Calculations on trigonal PtAg2 [P-3m1] with DFT-LDA yield a density of electronic states g(E) within roughly 0.2 eV on either side of the Fermi level of 0.366 states/eV per atom and an average Fermi velocity of 8.751 10⁵ m/s.
Calculations on the tetragonal HfCu2Si2(1 0 0) surface [I4/mmm] (slab thickness = 7.4 Å) with HSE06 hybrid DFT yield a density of electronic states g(E) within roughly 0.2 eV on either side of the Fermi level of 0.404 states/eV per atom.
Calculations on the (101) surface of TaNb2O6 [P42/mnm] (8.6 Å film) with TASK yield a density of electronic states g(E) within roughly 0.2 eV on either side of the Fermi level of 0.346 states/eV per atom.
Experimentally, UAsS (P4/nmm) has an ordered moment of 1.24 μB (for U, 4 K, neutron powder diffraction). With DFT-LDA, we obtain for tetragonal UAsS [I4/mmm] a density of electronic states g(E) within roughly 0.2 eV on either side of the Fermi level of 1.700 states/eV per atom, a spin polarization ratio near the Fermi energy of 66.05 % and a largest local spin magnetic moment μ_spin of 1.637 μ_B.
Calculations on the tetragonal Ti4VN4(0 0 1) surface [I4/m] (slab thickness = 4.2 Å) with TM yield a density of electronic states g(E) within roughly 0.2 eV on either side of the Fermi level of 0.687 states/eV per atom.
With DFT-LDA, we obtain for the tetragonal Ti3In(1 0 0) surface [I4/mmm] (slab thickness = 4.0 Å) a density of electronic states g(E) within roughly 0.2 eV on either side of the Fermi level of 1.468 states/eV per atom.
With vdW-DF3-opt1, we obtain for the cubic LaYRuPd(1 1 0) surface [F-43m] (slab thickness = 4.9 Å) a density of electronic states g(E) within roughly 0.2 eV on either side of the Fermi level of 0.678 states/eV per atom.
Calculations on VHf3NbC5 [Imm2] with rev-vdW-DF2 yield a density of electronic states g(E) within roughly 0.2 eV on either side of the Fermi level of 0.309 states/eV per atom.
With DFT-LDA, we obtain for triclinic LaNiCu2 [P-1] a density of electronic states g(E) within roughly 0.2 eV on either side of the Fermi level of 0.569 states/eV per atom.
Calculations on the triclinic TiNb2Mo6(0 0 1) surface [P-1] (slab thickness = 15.1 Å) with DFT (PBEsol) yield a density of electronic states g(E) within roughly 0.2 eV on either side of the Fermi level of 0.793 states/eV per atom.
Calculations on the monoclinic FeCoPt2(0 1 0) surface [Cm] (slab thickness = 6.7 Å) with HSE06 hybrid DFT yield a density of electronic states g(E) within roughly 0.2 eV on either side of the Fermi level of 0.258 states/eV per atom, a spin polarization ratio near the Fermi energy of -6.70 % and a largest local spin magnetic moment μ_spin of 3.501 μ_B.
Calculations on the (101) surface of Y8Ti [I4/mmm] (8.8 Å film) with DFT-LDA yield a density of electronic states g(E) within roughly 0.2 eV on either side of the Fermi level of 1.818 states/eV per atom.
Calculations on the tetragonal Zr2Ni2GeSb(1 1 0) surface [I-42d] (slab thickness = 4.2 Å) with DFT (PBEsol) yield a density of electronic states g(E) within roughly 0.2 eV on either side of the Fermi level of 1.074 states/eV per atom.
With HSE06 hybrid DFT, we obtain for the hexagonal W3MoC4(11-20) surface [P-6m2] (slab thickness = 4.3 Å) a density of electronic states g(E) within roughly 0.2 eV on either side of the Fermi level of 0.520 states/eV per atom.
With HSE06 hybrid DFT, we obtain for the rhombohedral MgHfAs2(10-10) surface [R-3m] (slab thickness = 4.4 Å) a density of electronic states g(E) within roughly 0.2 eV on either side of the Fermi level of 0.196 states/eV per atom.
Calculations on the tetragonal LaYSbO2(1 0 0) surface [I4mm] (slab thickness = 5.9 Å) with DFT (PBEsol) yield a density of electronic states g(E) within roughly 0.2 eV on either side of the Fermi level of 0.281 states/eV per atom.
With N12, we obtain for the monoclinic Ti2W(0 1 0) surface [P21/m] (slab thickness = 6.7 Å) a density of electronic states g(E) within roughly 0.2 eV on either side of the Fermi level of 1.509 states/eV per atom.
Calculations on tetragonal Sc2SbTe [P4/mmm] with HSE06 hybrid DFT yield a density of electronic states g(E) within roughly 0.2 eV on either side of the Fermi level of 0.397 states/eV per atom and an average Fermi velocity of 6.648 10⁵ m/s.
Calculations on the monoclinic ZnInGa(0 0 1) surface [C2/m] (slab thickness = 6.0 Å) with HSE03+SOC (remark: doubtful) yield a density of electronic states g(E) within roughly 0.2 eV on either side of the Fermi level of 0.354 states/eV per atom.
With MS0, we obtain for the (0001) surface of Cs2TaBr6 [P-3m1] (18.8 Å film) a density of electronic states g(E) within roughly 0.2 eV on either side of the Fermi level of 1.238 states/eV per atom.
Calculations on Hf2ZrTiN4 [P3m1] with SOGGA yield a density of electronic states g(E) within roughly 0.2 eV on either side of the Fermi level of 0.288 states/eV per atom.
With DFT (PBEsol), we obtain for the tetragonal Au2Cu2SnBi(1 0 0) surface [I4mm] (slab thickness = 8.4 Å) (remark: doubtful) a density of electronic states g(E) within roughly 0.2 eV on either side of the Fermi level of 0.362 states/eV per atom.
Calculations on a slab cut parallel to the (100) plane of V4Rh5 (roughly 8 Å in thickness, corresponding to a {110} face of the cubic parent) with HSE06 hybrid DFT yield a density of electronic states g(E) within roughly 0.2 eV on either side of the Fermi level of 0.754 states/eV per atom.
Calculations on a slab cut parallel to the (10-10) plane of CrGe (chromium monogermanide) (thickness ≈ 12 Å, Pb substituted for the outermost Ge) with DFT (PBEsol) yield a density of electronic states g(E) within roughly 0.2 eV on either side of the Fermi level of 0.828 states/eV per atom, a spin polarization ratio near the Fermi energy of 1.13 % and a largest local spin magnetic moment μ_spin of 0.604 μ_B.
Calculations on the tetragonal Y2PtAg(1 1 0) surface [P4/mmm] (slab thickness = 7.4 Å) with DFT (PBEsol) (remark: doubtful) yield a density of electronic states g(E) within roughly 0.2 eV on either side of the Fermi level of 0.777 states/eV per atom.
Calculations on the tetragonal Zr4CN3(1 1 0) surface [P4/mmm] (slab thickness = 4.6 Å) with HSE06 hybrid DFT yield a density of electronic states g(E) within roughly 0.2 eV on either side of the Fermi level of 0.384 states/eV per atom.
With r2SCAN meta-GGA, we obtain for a (10-10) film of Mg3Y3Ir2Au (about 13 Å thick (on the ordered crystal's own axes)) a density of electronic states g(E) within roughly 0.2 eV on either side of the Fermi level of 0.602 states/eV per atom.
With DFT (PBEsol), we obtain for the rhombohedral CoPt2Cu(11-20) surface [R-3m] (slab thickness = 13.4 Å) a density of electronic states g(E) within roughly 0.2 eV on either side of the Fermi level of 0.962 states/eV per atom, a spin polarization ratio near the Fermi energy of -49.83 % and a largest local spin magnetic moment μ_spin of 2.068 μ_B.
With TASK, we obtain for the orthorhombic In3AsS2(0 1 0) surface [Immm] (slab thickness = 11.1 Å) (remark: doubtful) a density of electronic states g(E) within roughly 0.2 eV on either side of the Fermi level of 0.162 states/eV per atom.
With r2SCAN+SOC, we obtain for the (101) surface of PdAgSn4 [P4/mmm] (3.8 Å film) (remark: doubtful) a density of electronic states g(E) within roughly 0.2 eV on either side of the Fermi level of 0.506 states/eV per atom.
Calculations on a (101) film of MgTi2Ir2 (about 11 Å thick (on the ordered crystal's own axes), with Rh for the outermost Ir) with HSE06 hybrid DFT yield a density of electronic states g(E) within roughly 0.2 eV on either side of the Fermi level of 0.499 states/eV per atom.
With r2SCAN meta-GGA, we obtain for the (110) surface of Pd8Si2P [C2/m] (11.6 Å film) a density of electronic states g(E) within roughly 0.2 eV on either side of the Fermi level of 0.363 states/eV per atom.